Calculated properties

chalcopyrite CuBS2, +1% uniaxial strain along [110], other dimensions held by DFT-LDA -> calculated minimum direct energy gap 1.600 eV; vs experimental value: unstrained CuBS2 (I-42d): band gap 3.61 eV (powder, UV-Vis diffuse reflectance)
InSc2N3 in Immm, at 10 GPa by GGA-PBEsol -> calculated minimum direct energy gap 1.565 eV
CdZn4SSe4 in Imm2 by HSE -> calculated minimum direct energy gap 2.316 eV
Ga2AgNaTe4 in I-4, -0.75% biaxial strain in the (001) plane by GLLB-SC -> calculated minimum direct energy gap 1.538 eV
Ga2Al2As3Sb in Cmm2 by MN15 -> calculated minimum direct energy gap 2.341 eV
In3Ga2P4Sb in Cm by HSE -> calculated minimum direct energy gap 1.178 eV
In2Ga2STe3 in P3m1, +3% biaxial strain in the (0001) plane by HISS -> calculated minimum direct energy gap 0.822 eV
wurtzite CdSe in P63mc, -1% biaxial strain in the (11-20) plane by DD-RSH-CAM -> calculated minimum direct energy gap 1.727 eV; vs experimental value: unstrained CdSe (P63mc): band gap 1.74 eV (300 K)
Sc2Se2Te in Immm, at 1 GPa by CAM-B3LYP -> calculated minimum direct energy gap 4.744 eV
rock-salt SrO in Fm-3m, +1.6% biaxial strain in the (001) plane, other dimensions held by HSE -> calculated minimum direct energy gap 4.883 eV; vs experimental value: unstrained SrO (NaCl structure, Fm-3m): smallest direct gap 5.79 eV (2 K, at X)
LiBSe2 in I-42d, at 3 GPa by GGA-PBEsol -> calculated minimum direct energy gap 1.584 eV
AlLiSe2 in R-3m by LC-ωPBE -> calculated minimum direct energy gap 7.693 eV; vs experimental value: AlLiSe2 (Pna21): band gap 3.6 eV (powder, optical band gap)